Calculations on CuAu-ordered GaP0.5As0.5 in P-4m2, #115 (under biaxial strain of -3% in the (001) plane) with GGA-PBE yield a lowest optical phonon at the zone centre (negative if imaginary) of 81.61 cm⁻¹.
Calculations on ZrNCl in R-3m with r2SCAN meta-GGA yield a computed smallest direct gap of 2.459 eV. As measured, it has a smallest direct gap of 3.4 eV (at an unstated temperature, by optical absorption).
With GGA-PBE, we obtain for NbNi2Sc in Pm, #6 (-3% [001] uniaxial strain) a longest distance from Ni to its first shell of neighbours of 3.070 Å and a mean transverse strain of 1.373 %.
Calculations on rock-salt zinc sulfide in Fm-3m, #225 with r2SCAN meta-GGA yield a volume of 16.2 Å³ per atom. In experiments on ZnS (8-layer polytype, P63mc), the volume is 19.71 Å³/atom (diffraction).
With GGA-PBEsol, we obtain for beta-silicon nitride in P63/m, #176 (+1% [0001] uniaxial strain) an energy relative to the unstrained cell of 1.516 meV/atom and a uniaxial stress, positive in tension of 4.785 GPa.
With LAK, we obtain for ordered Zr0.5Ti0.5V2Si6 in P2, #3 a density of states within about 0.4 eV of the Fermi level of 0.323 states/eV per atom.
With PET-OMAD-S (machine-learned potential), we obtain for Be2CdGe2 in P4/nmm, #129 (remark: without LO-TO splitting) a highest zone-center phonon of 535 cm⁻¹.
With DFT-LDA, we obtain for B2 osmium monosilicide a density of states within about 0.2 eV of the Fermi level of 0.140 states/eV per atom and an energy relative to the P213 structure of -8.69 meV/atom.
Calculations on ordered Ba0.5Ca0.5Hf0.5Zr0.5O3 in Pmmm, #47 with GGA-PBEsol yield an electron effective mass of 0.48 electron masses.
With r2SCAN meta-GGA, we obtain for ZrTiS4 in P-3m1 (-1.2% biaxial strain in the (0001) plane) a computed smallest direct gap of 0.643 eV.
Calculations on PbSe2Sn in R-3m, #166 (under biaxial strain of -3.6% in the (10-10) plane) with GGA-PBEsol yield a computed band gap of 0.00 eV.
Calculations on ordered W0.75Mo0.25O3 in Cm, #8 with r2SCAN meta-GGA (remark: doubtful) yield an electron effective mass of 0.42 electron masses.
Calculations on rhombohedral germanium selenide in R3m, #160 with GGA-PBEsol yield a shear modulus (Hill average) of 35.86 GPa, a Young's modulus (Hill average) of 86.81 GPa, an elastic constant C11 of 119.8 GPa, an elastic constant C12 of 24.95 GPa and an elastic constant C13 of 30.73 GPa.
Calculations on MoMnB2 in I41md with MACE-MPA-0 (machine-learned potential) yield a bulk modulus of 240 GPa.
With GGA-PBE, we obtain for IrPdSi2 in Pmm2, #25 a formation energy of -0.50 eV per atom.
Calculations on Ag2BaSnS4 in C2/m with GGA-PBEsol yield a formation energy of -0.65 eV per atom.
With MACE-MPA-0 (machine-learned potential), we obtain for O2P2Te in I4/mmm, #139 a volume of 14.6 Å³ per atom.
Calculations on Co3Pt2Si10 in I4/mmm, #139 with PET-OMat-S (machine-learned potential) (remark: without LO-TO splitting) yield a highest zone-center phonon of 386 cm⁻¹.
With GGA-PBE, we obtain for CuO2Zn in P-4m2, #115 a volume of 12.0 Å³ per atom.
Calculations on ordered W0.5Mo0.5Se0.5Te1.5 in P3m1, #156 (under biaxial strain of -1% in the (0001) plane) with rev-vdW-DF2 yield a strain normal to the (0001) plane of 0.476 %.
With r2SCAN meta-GGA, we obtain for ordered Hf0.5Zr0.5 in R-3m, #166 a volume of 22.8 Å³ per atom.
Calculations on MgCd2ZnO4 in P3m1 (-1.5% biaxial strain in the (11-20) plane) with r2SCAN+D4 yield an electron effective mass of 0.17 electron masses.
Calculations on Bi2Pb2Te5 in Cm, #8 with r2SCAN+rVV10 (remark: doubtful: it includes the strain energy of another functional's geometry) yield a formation energy of -0.30 eV per atom. When Bi2Pb2Te5 (P-3m1) is measured, the formation enthalpy is -225 kJ/mol.
With DFT-LDA, we obtain for zinc-blende cadmium sulfide in F-43m, #216 (under biaxial strain of -3% in the (111) plane) a computed smallest direct gap of 0.708 eV. Experiment gives unstrained CdS (sphalerite, F-43m) a band gap of 2.42 eV (298 K).
With DFT-LDA, we obtain for AsBrGa2 in R3m, #160 an electron effective mass of 0.39 electron masses.
Calculations on Nb4CN3 in Pm-3m with GGA-PBE yield a density of states within about 0.2 eV of the Fermi level of 0.477 states/eV per atom, a shear modulus (Hill average) of 151.8 GPa, a Young's modulus (Hill average) of 391.1 GPa, an elastic constant C11 of 629.5 GPa, an elastic constant C12 of 147.7 GPa and an elastic constant C44 of 110.4 GPa.
Calculations on tetragonal tungsten disilicide with LDA (VWN) yield a density of states within about 0.2 eV of the Fermi level of 0.086 states/eV per atom.
With PET-MAD-S 1.6 (machine-learned potential), we obtain for ordered Mg0.5Zn0.5O in R3m, #160 (under biaxial strain of +1% in the (10-10) plane) an energy relative to the unstrained cell of 1.412 meV/atom and a mean in-plane stress, positive in tension of 1.938 GPa.
Calculations on Au2Hf in I4/mmm, #139 with GGA-PBE yield a density of states within about 0.2 eV of the Fermi level of 0.516 states/eV per atom and a mean Fermi velocity of 3.115 10⁵ m/s.
With GGA-PBEsol, we obtain for AgCo2Ta in P4/mmm, #123 a density of 12.89 g/cm³, a mean distance to the nearest neighbour of 2.591 Å, a lattice constant a of 3.956 Å, a lattice constant c of 3.347 Å and a mean distance from the Ag site to its 12 nearest neighbours of 2.660 Å.
With GGA-PBE, we obtain for SeTe2Zn3 in Cmc21, #36 a lattice constant a of 4.255 Å, a lattice constant b of 22.05 Å, a lattice constant c of 6.980 Å, a density of 5.380 g/cm³, a mean distance to the nearest neighbour of 2.576 Å and a shortest distance from Te to its first shell of neighbours of 2.640 Å.
Calculations on HfNi2Si2 in I4/mmm, #139 (under biaxial strain of +2% in the (001) plane) with r2SCAN meta-GGA yield a volume of 13.6 Å³ per atom.